Simulation summary

Formula, Space group, Case, experiment, Method, Remark, Result
Ta₃Al₂ (100), P4/mbm, 6.9 Å film, -, hybrid DFT (HSE06), -, calculated E_gap 0.00 eV
AgAsSe, Pnma, -, -, DFT (PBEsol), doubtful, index of refraction at 589 nm 3.539
TaNi₇As₂, I4/mmm, "neutral Ta vacancy, 50-atom cell, from the pure elements", -, hybrid DFT (HSE06), doubtful: it includes the strain energy of another functional's geometry, defect formation enthalpy ΔHf 1.21 eV
ScAu₃, Pmmn, -, -, PET-MAD-S 1.6 (machine-learned potential), -, V/N 18.1 Å³ per atom
Ba₂VN₃, Cmcm, "neutral vanadium vacancy, 36-atom cell, from the pure elements", -, DFT (PBEsol), -, defect formation enthalpy ΔHf 11.71 eV
ordered W₀.₅Mo₀.₅S₂, Pc, "two-dimensional (2D) nanosheet, 1 layer", "bulk W0.5Mo0.5S2 (alloy, P63/mmc): smallest direct gap 1.92 eV (80 K, reflectance)", GW (G₀W₀@PBEsol), -, calculated minimum vertical band gap 2.772 eV
SrAlGaS₄, I222, -, -, HSE06+BSE, -, refractive index at 589 nm including excitonic effects 2.411
L12 NbRh₃, -, "Ca substitutional on Nb, 12.5% Ca", -, DFT (r2SCAN), -, DOS within ~0.4 eV of EF 0.649 states/eV per atom